First-principles data

LiTi₃O₄ (Cmmm), at a pressure of 15 GPa / SevenNet-0 (machine-learned potential) (remark: doubtful: it relaxed to a cell whose proportions differ from the given one's by over 8%) / V/N: 8.4 Å³ per atom
Ba₂BiNbO₆ (Amm2) / SevenNet-0 (machine-learned potential) / V/N: 17.5 Å³ per atom
hcp Cu (P6₃/mmc) / r2SCAN / V/N: 11.6 Å³ per atom; vs measured: Cu (Fm-3m): volume = 11.83 Å³/atom (diffraction)
calcite-type VBO₃, ferromagnetic / PBE / V/N: 9.1 Å³ per atom; vs measured: VBO3 (R-3c): volume = 8.64 Å³/atom (diffraction)
antifluorite Li₂Te / r2SCAN / V/N: 23.2 Å³ per atom; vs measured: volume = 22.93 Å³/atom (diffraction)
VWN₂ (Imm2), (010) in-plane biaxial strain of -2% / PBEsol / V/N: 9.0 Å³ per atom
CuInSSe (R3m), -0.5% uniaxial strain along [11-20] / PBE / V/N: 23.5 Å³ per atom
LaSnAlTiO₆ (F4̄3m), +1% [111] uniaxial strain / SCAN (remark: doubtful: the cell isn't fully relaxed) / V/N: 11.4 Å³ per atom